crystal, space group, system, method, remark, result, lab value
Sc2MgSe4, P-42m, -, GGA-PBEsol, -, E_f -1.31 eV per atom, -
Al2CuNiCo, P3m1, -, HSE, doubtful: it includes the strain energy of another functional's geometry, E_f -0.14 eV per atom, -
C8Br8O2Te2, P-1, -, HSE06+D3, -, density 3.351 g/cm3; average nearest-neighbor distance 1.684 Å; cell parameter a 6.168 Å; unit cell dimension b 6.346 Å; length of lattice vector c 14.47 Å; first-shell ⟨d⟩ at the Br site 1.919 Å, -
Sn2SrRb2S4, C2/m, -, LAK, -, effective mass of electrons 0.43 m_e, -
SiSe2, Ibam, uniaxial [100] strain of +0.75%, HSE06+D3, -, computed energy band gap 2.95 eV, unstrained SiSe2 (phase not stated): band gap 2.4 eV
NaC, I41/acd, -, PET-OMat-S (machine-learned potential), -, V/N 18.2 Å³ per atom, volume 18.01 Å³/atom (diffraction)
IrMo, Pnma, -, PET-OMAD-S (machine-learned potential), -, relative energy E_rel (reference: Pmma structure) 34.18 meV/atom, -
ordered Hg0.75Zn0.25S0.25Te0.25Se0.5, Amm2, -, LDA, -, V/N 26.7 Å³ per atom, -
In8CuCoNi2, P422, -, GGA-PBEsol, -, DOS within ~0.4 eV of E_F 0.573 states/eV per atom, -
Pb2CaTe2Se, Immm, -, GGA-PBEsol, without LO-TO splitting, ω_max(Γ) 181 cm^-1, -
AuSbTe2, Amm2, -, PET-MAD-S 1.6 (machine-learned potential), -, modulus of rigidity (Hill average) 27.23 GPa; VRH Young's modulus 70.92 GPa; Poisson's ratio from the Hill-averaged bulk and shear moduli 0.302; longitudinal acoustic velocity (polycrystalline average) 3.309 km s⁻¹; transverse wave speed c_T in a polycrystalline solid 1.761 km s⁻¹; θ_D^el 194.9 K, -
K2InGaSb2, Cm, -, GGA-PBEsol, -, V/N 33.6 Å³ per atom, -